When β-BaF6Zr is calculated with r²SCAN, the volume is 14.9 Å³/atom. When it is measured, the volume is 15.02 Å³/atom (293 K, diffraction).
When GaHfIr2 (space group Fmmm) is calculated with r²SCAN, the volume is 15.6 Å³/atom.
We ran r²SCAN on ClF6K (space group R-3) and found that its volume is 13.8 Å³/atom.
We ran HSE06 on Al4O12Zr3 (space group R-3) and found that its volume is 10.4 Å³/atom.
When Ba2SrCaS4 (space group P2/m) is calculated with r²SCAN, the volume is 29.1 Å³/atom.
When Be3CdTe4 (space group I-42m) is calculated with PET-MAD-S 1.6 (machine-learned potential), the volume is 25.4 Å³/atom.
When Co2Ge6Ir3RhSr3 (space group F222) is calculated with MACE-MPA-0 (machine-learned potential), the volume is 19.2 Å³/atom.
We ran r²SCAN on In2PdZr (space group P4/mmm) and found that its volume is 19.7 Å³/atom.
We ran SevenNet-0 (machine-learned potential) on BiSTe2Y4 (space group Imma) and found that its volume is 28.1 Å³/atom.
When Sn8As6SeS (space group Immm) is calculated with PBEsol, the volume is 23.6 Å³/atom.
We ran r²SCAN on TaTi6Nb5Al12 (space group I4mm) and found that its volume is 16.4 Å³/atom.
When Ti5C4N (space group Immm) is calculated with PET-OMat-S (machine-learned potential), the volume is 10.1 Å³/atom.
We ran r²SCAN on C6MoSi2Ta2W (space group Cm) and found that its volume is 12.4 Å³/atom.
When Li2SnF6 (space group P42/mnm) is calculated with r²SCAN, the volume is 11.1 Å³/atom.
We ran HSE06+D3(BJ) on S2V (space group R3m) and found that its volume is 16.2 Å³/atom.
We ran HSE12s on Ge6NbVZr (space group P2) and found that its volume is 16.0 Å³/atom.
We ran PBEsol on AlAs2Ga4N3 (space group P1) and found that its volume is 14.9 Å³/atom.
When AlMg3O8ScSi (space group Cm) is calculated with MACE-MPA-0+D3(BJ) (machine-learned potential), the volume is 10.4 Å³/atom.
We ran r²SCAN on CuSbSe (space group Pmn21) and found that its volume is 21.4 Å³/atom.
We ran PBEsol on AgBC4N2P2 (space group Cmm2) and found that its volume is 21.9 Å³/atom.
When Zr3ZnO (space group Cmcm) is calculated with MACE-MPA-0 (machine-learned potential), the volume is 17.2 Å³/atom.
When CsCuCdS2 (space group Cmme) is calculated with r²SCAN, the volume is 27.3 Å³/atom.
When SrNiCu2 (space group R-3m) is calculated with PBEsol, the volume is 18.6 Å³/atom.
We ran PBEsol on Mg4PdPt2Zn (space group C2/m) and found that its volume is 15.7 Å³/atom.